r2SCAN meta-GGA run on hexagonal triiodoborane [P6_3/m] finished: volume per atom = 42.5 Å³ per atom; vs experiment: volume = 38.48 Å³/atom (diffraction)
PBE+D3 run on trigonal BaMgP2Se6 [P312] finished: magnetic moment = 0.00 μB per atom
r2SCAN meta-GGA run on tetragonal CoCu2MnS4 [I-4] finished: maximum atomic magnetic moment μ_max = 3.53 μB, net magnetization = 0.00 T, abs((N_↑ − N_↓)/(N_↑ + N_↓)) at E_F = 98 %, energy change from FM to the most stable non-FM ordering = -32 meV per magnetic atom
r2SCAN meta-GGA run on cubic cadmium selenite [P2_13] finished: density = 5.69 g cm⁻³, ΔE vs. competing phases = 25 meV per atom, cohesive energy of the solid = 3.52 eV per atom